First-principles data

Ba2NiSe (space group No. 63) by r2SCAN -> energy of formation -1.10 eV per atom
Sc3Ir3GeP2 (space group No. 189) by r2SCAN -> density 10.06 g/cm³, energy above competing phases -49 meV/atom, cohesive energy 6.16 eV/atom, states at Fermi level 0.34 per eV per atom
Y3ZrC2H4 (space group No. 164) by r2SCAN -> net moment 0.00 μB per atom
lead(II) iodide (space group No. 51) by r2SCAN+rVV10 -> volume 42.9 Å³ per atom [measured: PbI2 (R-3m): volume 41.84 Å³/atom (diffraction)]
CaPtP (space group No. 194) by a learned potential, harmonic, on a structure that the potential relaxed and DFT didn't -> lowest optical phonon at Γ (negative if imaginary) by a learned potential 60 cm⁻¹, highest phonon at Γ without the LO shift by a learned potential 341 cm⁻¹, lowest phonon among the waves that double the cell (negative if imaginary) by a learned potential 41 cm⁻¹, most imaginary phonon (negative, or 0 if there is none) by a learned potential 0 cm⁻¹, top of the phonon spectrum by a learned potential 383 cm⁻¹, mean phonon frequency by a learned potential 179 cm⁻¹
Al5Si5C5N4 (space group P3m1) by r2SCAN -> volume 10.9 Å³ per atom
Pt5SnSi (space group No. 123) by r2SCAN -> energy of formation -0.57 eV per atom
silver aluminum telluride (space group No. 26) by PBE -> energy of formation -0.34 eV per atom
magnesium carbonate (space group No. 155) by r2SCAN, of the electrons alone, at long wavelengths -> refractive index 1.621, birefringence 0.177 [measured: MgCO3 (magnesite, R-3c): size of the birefringence 0.191 (at 589 nm); MgCO3 (trigonal): refractive index 1.7 (at 589 nm, higher of two listed values)]
2H-NbSe2 (space group P63/mmc) by r2SCAN+rVV10, from the optical spectrum -> plasma energy of the free electrons 1.57 eV [measured: plasma energy 2.71 eV (in the basal plane, conductivity sum rule to 8)]
Ra2SrI6 (space group No. 164) by r2SCAN+rVV10 -> energy of formation -1.98 eV per atom
ThAsTe (space group P4/nmm) by r2SCAN+rVV10 -> energy of formation -1.37 eV per atom